Simulation summary

Zn2HfO4 (100) (P4122, no. 91) | DFT-r2SCAN | surface energy 0.98 J/m²
K2HgSiTe4 (I-42m, no. 121) | DFT-r2SCAN | density 5.02 g/cm³ | energy above competing phases -6 meV/atom | cohesive energy 2.65 eV/atom
AlGeO3 (P-31m) | a photodiode's simulation (drift-diffusion, with HSE06's gap and AMSET on r2SCAN's bands) | photodiode bandwidth 8.75 GHz | bandwidth-efficiency product 8.75 GHz | saturation current density 560.9 A/cm² | quantum efficiency at 193 nm 100 %
Y9Al5S21 (R3, no. 146) | DFT-r2SCAN | volume 21.0 Å³ per atom
zircon-type thorium orthogermanate | r2SCAN+rVV10 | bulk modulus 173 GPa [observed: bulk modulus = 184 GPa (zircon, 300 K, high-pressure powder x-ray diffraction)]
ZrTaO4 (P21/c, no. 14) | r2SCAN+rVV10 | bulk modulus 234 GPa
Sc2AgTl (111) (Fm-3m, no. 225) | r2SCAN+rVV10 | surface energy 1.41 J/m²
Nb3Mo3Al2 (R32, no. 155) | revTPSS | net moment 0.00 μB per atom
BaMg2O3 (C2/m, no. 12) | DFT-r2SCAN | energy of formation -2.75 eV per atom
La3YS6 (R-3, no. 148) | r2SCAN+rVV10 | shear modulus 19 GPa | Young's modulus 51 GPa
ordered PtSe0.25S0.75 (I-42m, no. 121) | DFT-r2SCAN | electronic permittivity 13.26 | lowest optical vibration 79 cm⁻¹ | highest vibration at Γ, with the longitudinal shift 443 cm⁻¹ | largest principal refractive index 4.16 | mean Born charge of Pt -0.63 e
AgCdSb (F-43m, no. 216) | r2SCAN+rVV10 | net moment 0.00 μB per atom